* VMoS2Se2 (P-6m2, no. 187), at 1.5 GPa: PBE density of states within about 0.2 eV of the Fermi energy 0.254 states/eV per atom, spin polarisation near the Fermi level -9.02 %, maximum local spin moment 0.738 μ_B
* Ta2NbW3 (Cmmm, no. 65), +2% biaxial (001) strain at constant perpendicular cell length: PBEsol density of states within about 0.2 eV of the Fermi energy 0.743 states/eV per atom, strain energy per atom 21.79 meV atom⁻¹, half-trace of the in-plane stress tensor (compression negative) 10.28 GPa
* BaNi4PbSi2 (P-6m2, no. 187): PBEsol density of states within about 0.2 eV of the Fermi energy 0.704 states/eV per atom
* CoNiSi2 (P4/mmm, no. 123), in the CoPtSi2 lattice: PBEsol density of states within about 0.2 eV of the Fermi energy 0.657 states/eV per atom, mean magnitude of the group velocity on the Fermi surface 3.708 10⁵ m/s, spin polarisation near the Fermi level -36.21 %, maximum local spin moment 0.418 μ_B
* NiCuAl (F-43m), on the lattice of RuCuAl: WC density of states within about 0.2 eV of the Fermi energy 0.564 states/eV per atom, mean magnitude of the group velocity on the Fermi surface 6.893 10⁵ m/s, maximum local spin moment 0.000 μ_B
* Zn3SiSe (P3m1, no. 156): r2SCAN density of states within about 0.2 eV of the Fermi energy 0.160 states/eV per atom
* WTaIr2Co4 (Amm2, no. 38): PBEsol density of states within about 0.2 eV of the Fermi energy 0.777 states/eV per atom, spin polarisation near the Fermi level 4.79 %, maximum local spin moment 0.206 μ_B
* LaCrGe3 (P63/mmc), -1.5% biaxial strain in the (11-20) plane: r2SCAN density of states within about 0.2 eV of the Fermi energy 0.394 states/eV per atom, spin polarisation near the Fermi level 11.04 %, maximum local spin moment 2.210 μ_B; vs expt.: unstrained LaCrGe3 (hexagonal BaNiO3-type, P63/mmc): ordered moment 1.22 μB (for Cr, neutron diffraction)
* ZrCuSi2 (P4/nmm, no. 129), ε_biax = -1% in the (001) plane: PBE density of states within about 0.2 eV of the Fermi energy 0.402 states/eV per atom, strain energy per atom 2.338 meV atom⁻¹, half-trace of the in-plane stress tensor (compression negative) -2.368 GPa
* 2H-niobium(IV) selenide: GFN1-xTB (tight binding) density of states within about 0.2 eV of the Fermi energy 1.512 states/eV per atom
* cubic perovskite BaRuO3 (Pm-3m): r2SCAN density of states within about 0.2 eV of the Fermi energy 0.256 states/eV per atom, spin polarisation near the Fermi level -50.94 %, maximum local spin moment 1.605 μ_B
* Pd4GeV (P-6m2, no. 187): PBEsol density of states within about 0.2 eV of the Fermi energy 0.966 states/eV per atom, spin polarisation near the Fermi level 38.33 %, maximum local spin moment 1.423 μ_B
* NaLaVO4 (I4mm, no. 107), applied [001]–[100] shear of +1.8%: LDA density of states within about 0.2 eV of the Fermi energy 0.502 states/eV per atom, spin polarisation near the Fermi level 83.63 %, maximum local spin moment 0.650 μ_B
* MgPb3 (Pm-3m): optB88-vdW (remark: doubtful) density of states within about 0.2 eV of the Fermi energy 0.449 states/eV per atom, mean magnitude of the group velocity on the Fermi surface 6.654 10⁵ m/s
* hcp Pt (P63/mmc): PBEsol density of states within about 0.2 eV of the Fermi energy 1.859 states/eV per atom, mean magnitude of the group velocity on the Fermi surface 3.808 10⁵ m/s
* MnPdAs (P-62m, no. 189): PBE density of states within about 0.2 eV of the Fermi energy 0.428 states/eV per atom, spin polarisation near the Fermi level 17.93 %, maximum local spin moment 3.798 μ_B
* AgCuAl (P3m1, no. 156), at 3 GPa: MS2 density of states within about 0.2 eV of the Fermi energy 0.299 states/eV per atom, mean magnitude of the group velocity on the Fermi surface 9.272 10⁵ m/s
* Ta6PtAl (Pm-3, no. 200), in the Mo6PtAl lattice: PBEsol density of states within about 0.2 eV of the Fermi energy 1.154 states/eV per atom
* InBNAs (P3m1): r2SCAN+rVV10 density of states within about 0.2 eV of the Fermi energy 0.346 states/eV per atom
* SrMg2Pb (P4/mmm, no. 123): rSCAN density of states within about 0.2 eV of the Fermi energy 0.491 states/eV per atom, mean magnitude of the group velocity on the Fermi surface 6.760 10⁵ m/s
* Ni2PtPd (C2/m), -3% biaxial strain in the (001) plane: WC density of states within about 0.2 eV of the Fermi energy 1.440 states/eV per atom, mean magnitude of the group velocity on the Fermi surface 2.644 10⁵ m/s, spin polarisation near the Fermi level -66.19 %, maximum local spin moment 0.764 μ_B
* NbW2S6, sheet: MS2 density of states within about 0.2 eV of the Fermi energy 0.320 states/eV per atom
* SrSbP (P4/nmm, no. 129), +2.4% biaxial (001) strain at constant perpendicular cell length: r2SCAN (remark: doubtful: the k-mesh, or the interpolation on it, may be too coarse) density of states within about 0.2 eV of the Fermi energy 0.106 states/eV per atom
* ordered In0.5Ga0.5P0.5Sb0.5 (P3m1, no. 156), +1.6% biaxial (0001) strain at constant perpendicular cell length: WC density of states within about 0.2 eV of the Fermi energy 0.160 states/eV per atom, mean magnitude of the group velocity on the Fermi surface 3.358 10⁵ m/s
* ordered W0.5Mo0.5Ni3 (P-6m2, no. 187): PBE density of states within about 0.2 eV of the Fermi energy 0.923 states/eV per atom
* α-zirconium monosilicide: r2SCAN density of states within about 0.2 eV of the Fermi energy 0.236 states/eV per atom
* Co2NiSi6 (P-3m1, no. 164): WC density of states within about 0.2 eV of the Fermi energy 0.219 states/eV per atom
* NbZr2S6 (P-3m1, no. 164), at 3 GPa: rev-vdW-DF2 density of states within about 0.2 eV of the Fermi energy 0.327 states/eV per atom
* NiAg (R-3m), +1% uniaxial strain along [0001]: MS2 (remark: doubtful) density of states within about 0.2 eV of the Fermi energy 1.002 states/eV per atom
* GaAl2 (P-3m1, no. 164), uniaxial [0001] strain of -1.5%: PBE density of states within about 0.2 eV of the Fermi energy 0.395 states/eV per atom, mean magnitude of the group velocity on the Fermi surface 14.14 10⁵ m/s
* ZrTi2PdSi4 (Pmmm, no. 47): r2SCAN density of states within about 0.2 eV of the Fermi energy 0.568 states/eV per atom
* VHf2NbC4 (Pmmm), -3% biaxial strain in the (001) plane, other dimensions held: PBEsol density of states within about 0.2 eV of the Fermi energy 0.350 states/eV per atom, strain energy per atom 47.95 meV atom⁻¹, half-trace of the in-plane stress tensor (compression negative) -23.81 GPa